Simulation summary

compound & space group & functional & cell volume per atom [A^3/atom] & experiment \\
\hline
Ta$_{2}$VMnFe$_{2}$Sb$_{3}$ & P3m1 & r2SCAN & 18 & - \\
Fe$_{3}$O$_{4}$ & R$\bar{3}$ & r2SCAN+U & 14 & Fe3O4 (Fd-3m): volume = 10.54 Å³/atom (12 K, diffraction) \\
Al$_{2}$Te$_{3}$ & P2$_{1}$/c & r2SCAN+rVV10 & 33 & - \\
MnAlZrO$_{5}$ & Cmc2$_{1}$ & HSE06 & 12 & - \\